beta-tellurium monoiodide by LDA → cell volume per atom 35.5 Å3/atom [measured: volume 37.97 Å³/atom (diffraction)]
LaZrGe (space group I4/mmm), neutral Ge-site vacancy (V(Ge)), supercell size: 30 atoms by r²SCAN → N(E) within ~0.4 eV of EF 1.229 states/eV per atom
Ta₂CrRu (space group Fm3̄m) by r²SCAN+rVV10 → N(E) within ~0.4 eV of EF 0.310 states/eV per atom
PdAgS₄(010) surface (space group P2/c), 11.6 Å thick film by vdW-DF-cx → electron work function 5.18 eV
Sc₂Se(100) surface (space group Pnma), 7.2 Å thick film by r²SCAN+D3(BJ)-ATM → N(E) within ~0.2 eV of EF 0.962 states/eV per atom
ordered In₀.₂₅Al₀.₅Ga₀.₂₅As₀.₅Sb₀.₅ (space group Cm) by N12 → cell volume per atom 26.7 Å3/atom
Ta3W3Mo (space group R3m), (11-20) surface, 4.5 Å film by r²SCAN → N(E) within ~0.2 eV of EF 1.084 states/eV per atom
MnPt₃O₈, 2D form by LDA+U → electron affinity 6.12 eV
Zr₂O(001) surface (space group P4₂/mnm), 4.9 Å thick film by SevenNet-0 (machine-learned potential) → surface energy σ 1.50 J/m^2
Co₂Pt₂Ni₃(100) surface (space group C2/m), 4.0 Å thick film by r²SCAN → electron work function 4.65 eV
HfPd₄Te₅Se₅ (space group P3m1), neutral Te-site vacancy (V(Te)) (site 3 of 5), supercell size: 45 atoms by rMGGAC → N(E) within ~0.4 eV of EF 0.368 states/eV per atom
HfZr₂PtTe₈ (space group P3m1), neutral Zr-site vacancy (V(Zr)) (site 1 of 2), supercell size: 36 atoms by r²SCAN+D3(BJ) → mean outward NN displacement Δr around the defect -0.066 Å, max. displacement of host atoms 0.278 Å
SrPb₂SnO (space group P4/mmm) by r²SCAN (remark: doubtful: the cell and its end members may not have kept one structure) → E_mix (ref. Sr₃SnO and Pb₃SnO, both Pm3̄m) -91.47 meV per atom
ordered Al₁.₅In₀.₅B₂Sb₃As (space group Cm) by r²SCAN+rVV10 → cell volume per atom 22.6 Å3/atom
InSb₂O₄Br (space group P4/mmm) by GGA-PBEsol → energy at which optical absorption first reaches 10 per micrometre 2.822 eV, power reflection coefficient at 589 nm 24.33 %, real part of the complex refractive index at 589 nm 2.946, optical constant k at λ = 589 nm 0.065, real part of the complex refractive index at 193 nm 1.397, optical constant k at λ = 193 nm 1.944
AgSnBi (space group I4mm) by GGA-PBEsol (remark: doubtful) → average vF 8.750 10⁵ m/s
BeHg₃S₄ (space group Amm2) by mBEEF → cell volume per atom 22.8 Å3/atom
Hf2SSe3 (space group P2/m), sheet, 1 layer by r²SCAN → orientationally averaged effective hole mass (harmonic average) 0.204 m0
chalcopyrite copper gallium telluride, As-on-Ga substitution (As(Ga)), 1/8 substitution by HSE06 → computed largest gap near EF 0.993 eV, computed highest occupied to lowest unoccupied eigenvalue gap 0.993 eV [measured: undoped CuGaTe2 (chalcopyrite, I-42d): band gap 1.24 eV (direct)]
ordered HfS₁.₄Se₀.₆ (space group Cm), 2D form, 1 monolayer by rVV10 → orientationally averaged effective hole mass (harmonic average) 0.238 m0
Au3Cu (space group R-3m) by PET-MAD-S 1.6 (machine-learned potential) → cell volume per atom 16.4 Å3/atom [measured: Au3Cu (Pm-3m): volume 17.07 Å³/atom (diffraction)]
MnNi2Al3 (space group P4/mmm), (110) surface, 7.9 Å film by GGA-PBEsol → magnetic moment 0.45 μB per atom
Rb₂SiAs₂ (space group Ibam), neutral Si-site vacancy (V(Si)), pure-element reservoirs, 30-atom supercell by r²SCAN → formation enthalpy 2.98 eV
Na₂ThAs₂(101̄1) surface (space group P3̄m1), 6.9 Å thick film by HSE06 → electron affinity 2.53 eV